Computed values

With r²SCAN+D3(BJ), we obtain for C4H5F2NO2 (space group P21/c) a volume per atom of 8.9 Å³/atom. Experiment gives it a volume of 9.49 Å³/atom (293 K, diffraction).
With LDA, we obtain for the cobalt platinum oxide CoPtO$_{4}$ (space group I4$_{1}$md) (nonmagnetic calculation) an electronic DOS in a window of about ±0.4 eV centered on the Fermi energy of 0.810 states/eV per atom.
With SevenNet-0 (machine-learned potential), we obtain for GaAl$_{4}$B$_{3}$As$_{8}$ (space group Cm) (remark: without LO-TO splitting) a maximum zone-center phonon frequency (no LO-TO splitting) of 543 cm^-1.
With optPBE-vdW, we obtain for Ca$_{3}$Al$_{3}$Sn$_{2}$VO$_{14}$ (space group P321) a theoretical energy gap of 1.66 eV.
Calculations on AsS2SnY4 (space group P2/m) (at the lattice parameters of Y4SnSbS2) with PBEsol yield an electronic DOS in a window of about ±0.2 eV centered on the Fermi energy of 0.366 states/eV per atom, a shear modulus (VRH average) of 41.12 GPa, an E$_{VRH}$ of 101.9 GPa, a ν$_{VRH}$ of 0.239, a polycrystalline longitudinal sound velocity of 4.796 km s⁻¹ and a v$_{t}$ (polycrystal) of 2.808 km s⁻¹.
Calculations on the Hf-Re-Pt compound Hf$_{2}$RePt (space group P4/mmm) with PET-OMAD-S (machine-learned potential) yield an elastic stiffness c44 of 87.50 GPa, a ν$_{VRH}$ of 0.310, a polycrystalline longitudinal sound velocity of 4.166 km s⁻¹, a v$_{t}$ (polycrystal) of 2.188 km s⁻¹ and a θ$_{D}$^el of 281.3 K.
Calculations on Ti$_{3}$Au$_{3}$Zn$_{3}$Al$_{2}$Ga (space group P$\bar{1}$) with r²SCAN+SOC yield an electronic DOS in a window of about ±0.4 eV centered on the Fermi energy of 0.550 states/eV per atom.
Calculations on the titanium zinc nitride Ti$_{2}$ZnN (space group P6$_{3}$/mmc) with BEEF-vdW yield a theoretical energy gap of 0.00 eV.
Calculations on Ni4In3Sn2Sb (space group P3m1) with LDA yield an electronic DOS in a window of about ±0.2 eV centered on the Fermi energy of 0.386 states/eV per atom.
Calculations on Eu$_{2}$GeN$_{2}$O$_{2}$ (space group P$\bar{3}$m1) with SevenNet-0 (machine-learned potential) yield a formation energy from the elements of -1.22 eV per atom.
With HSE06, we obtain for the strontium magnesium zinc fluoride SrMgZnF$_{6}$ (space group P312) (+0.5% (0001) biaxial strain) a theoretical energy gap of 7.73 eV.
Calculations on C$_{4}$H$_{6}$O$_{2}$S$_{2}$ (space group P$\bar{1}$) (P = 4.5 GPa) with r²SCAN+D3(BJ) yield a theoretical energy gap of 2.55 eV.
Calculations on silver (Ag) (space group R$\bar{3}$m) with rev-vdW-DF2 yield a volume per atom of 17.5 Å³/atom. Measurements on Ag (Fm-3m) find a volume of 16.87 Å³/atom (diffraction).
With v2-sregTM, we obtain for PI5 (space group P4/nmm) (remark: doubtful) an electronic DOS in a window of about ±0.4 eV centered on the Fermi energy of 0.684 states/eV per atom.
Calculations on C$_{4}$H$_{20}$B$_{4}$Cl$_{2}$N$_{2}$O$_{6}$ (space group P$\bar{1}$) (P = 0.5 GPa) with HSEsol yield a theoretical lowest direct band-gap energy E$_{dir}$ of 5.346 eV.
Calculations on α-PbO2-type tin dioxide (+2.4% strain along the [001] axis, no transverse cell relaxation) with HSE06 yield an absorption edge at α = 10 μm⁻¹ of 4.889 eV, a R(589 nm) of 10.16 %, a RI at 589 nm of 1.935, an optical constant k at λ = 589 nm of 0.000, a RI at 193 nm of 2.164 and an optical constant k at λ = 193 nm of 0.356. In experiments on unstrained SnO2 (rutile, P42/mnm), the refractive index is 2 (approximate).